DFT results

At the r²SCAN level, BaNiGe2 (Cmcm) shows a formation energy of -0.47 eV/atom.
At the r²SCAN+rVV10 level, TiMoReTe6 (Cm) shows a volume of 26.1 Å³/atom.
At the r²SCAN level, Pd3Co2Fe2 (No. 160) (+0.8% biaxial strain in the (0001) plane) shows a net magnetic moment of 1.54 μB/atom.
According to EV93, CH7N7O4 (No. 7) (at 1 GPa) (remark: doubtful) has a mean electron effective mass of 6.09 m_e.
At the HSE level, Bi2PbS4 (No. 166) (-1% biaxial strain in the (0001) plane) shows a theoretical band gap of 1.39 eV.
According to WC, NiB2O4 (No. 15) (spins parallel) has a largest spin moment on one atom of 1.581 μB.
At the r²SCAN level, YO (Fm-3m) shows a density of states within about 0.2 eV of the Fermi level of 0.396 states/eV per atom, a mean Fermi velocity of 8.633 10⁵ m/s, a shear modulus (Hill average) of 88.94 GPa, a Young's modulus (Hill average) of 224.1 GPa, an elastic constant C11 of 339.9 GPa and an elastic constant C12 of 63.48 GPa.
According to PET-MAD-S 1.6 (machine-learned potential), Sn2GeSeTe2 (P3m1) (remark: without LO-TO splitting) has a highest zone-center phonon frequency of 171 cm-1.
According to PBEsol+DMFT, CuSr2O2ClI (No. 107) has a largest lasting moment of a d shell in the paramagnet of 0.820 μB and a largest instantaneous moment of a d shell of 0.925 μB.
At the r²SCAN+D3(BJ) level, CO2 (No. 62) shows a volume of 13.6 Å³/atom. In the lab, CO2 (Pa-3) shows a volume of 14.82 Å³/atom (150 K, diffraction).
At the GGA-PBEsol level, NiLuSi2 (No. 63) shows a density of states within about 0.2 eV of the Fermi level of 0.553 states/eV per atom.
According to r²SCAN, BiSnAu8Ba4As6 (No. 121) has a density of states within about 0.4 eV of the Fermi level of 0.326 states/eV per atom.
According to GGA-PBEsol, FeIn2SnO6 (R-3) (spins alternating (10-10) planes) has a net magnetic moment of 0.00 μB/atom.
At the GGA-PBEsol level, Zn2SiS4 (No. 122) shows a volume of 19.6 Å³/atom.
At the GGA-PBEsol level, AlVZnO4 (No. 74) (spins alternating (110) planes) shows a density of states within about 0.4 eV of the Fermi level of 0.503 states/eV per atom, a largest spin moment on one atom of 1.612 μB and an energy relative to the ferromagnetic start of 97.84 meV per V atom.
According to GGA-PBEsol, Ta2Nb2SiP7 (P1) has a volume of 15.7 Å³/atom.